DFT results

Calculations on tetragonal CoLa<sub>2</sub>O<sub>4</sub> [#139] (without spin polarization) with DFT-PBEsol yield a total energy with respect to the ferromagnetically initialised solution of 155.9 meV per Co atom.
Calculations on VNb [#65] with DFT-PBEsol yield a computed E<sub>g</sub> of 0.0 eV.
Calculations on SnMgO<sub>3</sub> [#99] with MACE-MPA-0+D3(BJ) (machine-learned potential) yield a volume of 14 A^3/atom.
Calculations on YNaCs<sub>2</sub>Cl<sub>6</sub> [#225] (lattice parameters set to Cs<sub>2</sub>NaLaCl<sub>6</sub> values) with PET-MAD-S 1.6 (machine-learned potential) yield a polycrystalline longitudinal elastic wave velocity v<sub>l</sub> of 3.034 km s⁻¹, a transverse sound velocity v<sub>t</sub> of the polycrystalline aggregate of 1.807 km s⁻¹ and an elastic Debye temperature θ<sub>D</sub> of 185.5 K.
Calculations on InAl3N4 [P3m1] (+1% biaxial strain in the (0001) plane) with DFT-PBEsol yield an out-of-plane strain normal to (0001) of -0.598 %.
When CuSeO4 (phase not stated) is measured, the formation enthalpy is -114.36 kcal/mol (298 K). With DFT-PBEsol, we obtain for CuSeO4 [Cmcm] an enthalpy of formation of -0.6 eV/atom.
As measured, WO3 (P21/c) at ambient pressure has a density of 7.16 g/cm³. Calculations on h-WO<sub>3</sub> [#191] (at 8 GPa) with DFT (r2SCAN) yield a density of 6.643 g/cm³, an avg. NN distance r<sub>NN</sub> of 1.886 Å and a d<sub>min</sub>(W–any atom) of 1.884 Å.
When TiBaO3 (P4mm) is measured, the volume is 12.81 Å³/atom (298 K, diffraction). Calculations on tetragonal TiBaO<sub>3</sub> [#99] with DFT-PBEsol yield a volume of 13 A^3/atom.
Calculations on ordered Sn<sub>0.25</sub>Si<sub>0.75</sub> [#164] (-0.5% (10-10) biaxial strain) with GFN1-xTB (tight binding) yield a softest optical mode frequency at q = 0 (negative if unstable) of 32.34 cm-1.
With DFT (LDA), we obtain for SrPbSe2 [R-3m] a bulk modulus B of 54 GPa.
With DFT-PBEsol, we obtain for a sheet of As<sub>2</sub>Se<sub>3</sub> (+2.4% in-plane biaxial strain) a softest optical mode frequency at q = 0 (negative if unstable) of 24.81 cm-1.
Experimentally, unstrained CrSi2 (P6222) has a smallest direct gap of 0.67 eV (optical absorption). With GW (G₀W₀@PBE), we obtain for hexagonal CrSi<sub>2</sub> (uniaxially strained by -1.2% along [0001]) a computed direct band gap of 0.636 eV.
Calculations on Ti<sub>2</sub>P<sub>2</sub>As<sub>3</sub>Br<sub>3</sub> [#8] with PBE+D3(BJ) yield an enthalpy of formation of -0.5 eV/atom.
With MACE-MPA-0 (machine-learned potential), we obtain for wurtzite Si<sub>0.5</sub>Ge<sub>0.5</sub> [#186] a bulk modulus B of 77 GPa.
Calculations on NbTaSe<sub>5</sub> [#10] with MACE-MPA-0 (machine-learned potential) yield a bulk modulus B of 5 GPa.
With DFT-PBE, we obtain for Ti3Mo3Al2C4 [P3m1] (+1% biaxial strain in the (10-10) plane) a unit-cell parameter c of 18.88 Å, a density of 5.842 g/cm³, an avg. NN distance r<sub>NN</sub> of 2.225 Å, a min. Mo–1NN distance of 2.101 Å, a distance from Mo to its farthest first-shell neighbor of 2.233 Å and an out-of-plane strain normal to (10-10) of -0.580 %.